rhombohedral CrCl3 (R-3) by rev-vdW-DF2 -> cell volume per atom 21.8 Å3/atom [experiment: CrCl3 (P3212): volume = 22.60 Å³/atom (diffraction)]
Ca2RuTaO6 (I4/m, tetragonal) by MACE-MPA-0 (machine-learned potential) -> cell volume per atom 12.3 Å3/atom
Hf2Ge (I4/mcm, tetragonal), +2% (001) biaxial strain by PBE -> cell volume per atom 20.0 Å3/atom
rhombohedral Al4C3 by PBE+D3 -> cell volume per atom 11.4 Å3/atom [experiment: volume = 11.42 Å³/atom (diffraction)]
GaAlN2 (P3m1), +0.75% biaxial strain in the (0001) plane by MACE-MPA-0+D3(BJ) (machine-learned potential) -> cell volume per atom 11.1 Å3/atom
Y2ZrN2S2 (P-6m2, hexagonal) by SevenNet-l3i5 (machine-learned potential) -> cell volume per atom 19.0 Å3/atom
WHf2ReS5Se3 (Pm) by PBE+D3(BJ) -> cell volume per atom 20.0 Å3/atom
HfTi6N7 (I4/mmm, tetragonal), +2% (001) biaxial strain by PET-OMat-S (machine-learned potential) -> cell volume per atom 10.3 Å3/atom